PBE run on α-cristobalite germanium dioxide (No. 92) finished: volume = 15.8 Å³/atom; vs experiment: GeO2 (P42/mnm): volume = 9.20 Å³/atom (diffraction)
PBEsol run on sulvanite (Cu3S4V) finished: volume = 18.8 Å³/atom; vs experiment: volume = 19.59 Å³/atom (diffraction)
PBE+U run on Ca3Cr2O6 (I4/mmm) finished: volume = 12.8 Å³/atom
r²SCAN run on orthorhombic CuW3 (No. 65), at p = 4.5 GPa finished: volume = 14.8 Å³/atom
SevenNet-l3i5 (machine-learned potential) run on orthorhombic HgSeTeZn (No. 25) finished: volume = 30.0 Å³/atom
PET-MAD-S 1.6 (machine-learned potential) run on GeSi2C3 (P63mc) finished: volume = 10.9 Å³/atom
PBE+D3(BJ) run on orthorhombic Ga2InSb3 (No. 44), -2% isotropic strain within the (001) plane finished: volume = 30.5 Å³/atom
PBE+D4 run on alpha-quartz silica, +0.5% isotropic strain within the (0001) plane finished: volume = 12.8 Å³/atom; vs experiment: unstrained SiO2 (P3221): volume = 13.03 Å³/atom (diffraction)
LDA run on PbGe (F-43m), +1.6% uniaxial strain along [111] finished: volume = 31.5 Å³/atom
PBE+D3(BJ) run on monoclinic PtS4Zr (No. 10) finished: volume = 19.7 Å³/atom
PBE run on orthorhombic Mo4W3 (No. 69), +0.8% isotropic strain within the (001) plane finished: volume = 16.1 Å³/atom
PBEsol run on cubic Se4Tl3V (No. 217), -1.5% isotropic strain within the (001) plane finished: volume = 27.4 Å³/atom